DFT results

NbFeGe2 (#55)
functional: r2SCAN meta-GGA
K0: 159 GPa

ordered In0.2Al0.8N (#4)
functional: r2SCAN meta-GGA
K0: 195 GPa

Ru4Ta5O18 (#136)
functional: r2SCAN meta-GGA
K0: 264 GPa

MgAu2HfO4 (#57)
functional: r2SCAN meta-GGA
K0: 137 GPa

Li2ZnSiS4 (#31)
functional: r2SCAN+rVV10
K0: 51 GPa

Cs3Pt6Ge4Si2 (Fmmm)
functional: r2SCAN meta-GGA
K0: 35 GPa

CsZn4Ga5Te3Se3S6 (P1)
functional: r2SCAN+rVV10
K0: 42 GPa

Sc3Ni7B2 (#194)
functional: DFT (PBEsol)
K0: 176 GPa

Y5Ta2O12 (C2/m)
functional: r2SCAN meta-GGA
K0: 164 GPa

HfTa7Pt8Ga8 (#216)
functional: r2SCAN meta-GGA
K0: 188 GPa

SbAsO4 (P21/m)
functional: r2SCAN+D4
K0: 36 GPa

Ti2Mo4ZnGeC4 (#187)
functional: r2SCAN meta-GGA
K0: 229 GPa

chromium monosilicide (CrSi) (#129)
functional: r2SCAN meta-GGA
K0: 229 GPa

Zr2Hg3 (I4/mmm)
functional: DFT (PBEsol)
K0: 108 GPa

Li3AgAu2Ga6O12 (P-31m)
functional: r2SCAN meta-GGA
K0: 151 GPa

Sr3AlN3 (#14)
functional: r2SCAN+rVV10
K0: 89 GPa

Sn2Te5 (#12)
functional: r2SCAN+rVV10
K0: 21 GPa

sodium disilicate (Na2Si2O5) (#57)
functional: r2SCAN meta-GGA
K0: 59 GPa

MgIr2Sn2 (#164)
functional: r2SCAN meta-GGA
K0: 140 GPa

CaTi2O4-type magnesium aluminate
functional: r2SCAN meta-GGA
K0: 218 GPa
observed: bulk modulus 204 GPa (powder, X-ray diffraction in a helium-loaded diamond anvil cell)

ordered Hg0.5Zn0.5BeTe2 (#17)
functional: r2SCAN+rVV10
K0: 54 GPa

Y3Cu5 (#63)
functional: DFT-LDA
K0: 92 GPa

Ba4CaLaFe6O16 (Pmmm)
functional: r2SCAN+U
K0: 139 GPa

YCuMg3S5 (Cmcm)
functional: r2SCAN meta-GGA
K0: 77 GPa